| Formula | Symmetry | Case | Method | Remark | Result | measured |
|---|---|---|---|---|---|---|
| AgO | P42/mmc, No. 131 | -1.6% biaxial strain parallel to (001) | DFT (PBE) | - | lowest optical phonon at the zone centre (negative if imaginary) 109.4 cm⁻¹ | - |
| Pb2ZrHfO6 | R3m, No. 160 | - | DFT (PBEsol) | - | volume 14.3 Å³/atom | - |
| B1 LiH | - | uniaxial strain ε = -1% along [111] | DFT (PBE) | - | lattice constant a 3.989 Å; density 0.832 g/cm³; mean distance to the nearest neighbour 1.995 Å; shortest distance from H to its first shell of neighbours 1.995 Å; longest distance from H to its first shell of neighbours 1.995 Å; mean transverse strain 0.045 % | unstrained LiH (Fm-3m): density = 0.78 g/cm³ (relative density); unstrained LiH (cF8, Fm-3m): a = 4.09 Å |
| Na7LiB4O10 | P1 | +1% biaxial strain in the (001) plane | HSE06@PBE | - | calculated smallest direct gap 5.387 eV | - |
| LuZn3PAs2 | P-6m2, No. 187 | - | DFT-LDA | doubtful | hole mass (harmonic mean over directions) 0.132 m_e | - |
| CrH2 | Fm-3m, No. 225 | - | DFT (PBE) | not the ground state | volume 5.8 Å³/atom | - |
| RhCo2Ni | Pmm2, No. 25 | - | DFT (PBE) | - | density of states within about 0.2 eV of the Fermi level 1.027 states/eV per atom; spin polarisation near the Fermi level -42.83 %; largest spin moment on one atom 1.839 μB | - |
| InF3 | R-3c, No. 167 | under 5 GPa | HSE06@PBE | - | calculated band gap 6.45 eV | InF3 (R-3c) at ambient pressure: band gap = 8.2 eV |
| InBPSb | R3m, No. 160 | under 6 GPa | DFT (PBEsol) | - | change in volume -6.516 % | - |
| CaAl2Si2-type BaCd2As2 | - | - | MS2 | - | calculated smallest direct gap 0.475 eV | band gap = 0.73 eV (powder, photoluminescence) |
| cubic CaZrO3 | Pm-3m, No. 221 | - | PBE0@PBE | - | calculated band gap 5.94 eV | - |
| MoSeTe | R3m | +2.25% shear strain between [1-100] and [11-20] | PBE+D3(BJ) | without LO-TO splitting | top optical phonon 316 cm-1 | - |
| B1 BeO | - | - | GW (G0W0@PBE) | - | calculated smallest direct gap 10.90 eV | BeO (P63mc): band gap = 10.59 eV (ground-state structure, not zinc-blende; at Γ) |
| MoAlB MAB phase | Cmcm, No. 63 | under 15 GPa | rev-vdW-DF2 | - | density of states within about 0.2 eV of the Fermi level 0.221 states/eV per atom | - |
| GeAs2S2Te2 | I-4m2, No. 119 | - | PET-OMat-S (machine-learned potential) | - | volume 24.0 Å³/atom | - |
| Ga4PAs2Sb | P1 | P1 order with 80% unlike pairs | GFN1-xTB (tight binding) | - | energy relative to the Cm order -3.175 meV/atom | - |
| Al2PSb | R3m | at 8 GPa | HSE06 hybrid DFT | - | calculated smallest direct gap 1.309 eV | - |
| Mn5FeSi2 | Amm2, No. 38 | - | r2SCAN meta-GGA | - | volume 12.5 Å³/atom | - |
| Ba2ZrTiO6 | P4mm, No. 99 | -3% biaxial strain in (110), no Poisson relaxation | DFT (PBEsol) | - | mean distance to the nearest neighbour 2.100 Å; shortest distance from Ti to its first shell of neighbours 1.827 Å; longest distance from Ti to its first shell of neighbours 1.970 Å | - |
| NaCoCl3 | Cmcm | - | DFT (PBEsol) | - | largest spin moment on one atom 2.464 μB | - |
| monoclinic WO3 | P21/c, No. 14 | - | WC | - | calculated band gap 1.38 eV | band gap = 2.7 eV (indirect) |
| antiperovskite Sc3InB | Pm-3m, No. 221 | - | LAK | - | density of states within about 0.2 eV of the Fermi level 0.862 states/eV per atom | - |
| zinc-blende SiGe | - | - | r2SCAN meta-GGA | - | longitudinal speed of sound in a polycrystal 6.605 km/s; transverse speed of sound in a polycrystal 4.019 km/s; elastic Debye temperature 476.0 K | - |
| TiTaGe2Si2 | F222 | - | DFT-LDA | - | density of states within about 0.2 eV of the Fermi level 0.273 states/eV per atom | - |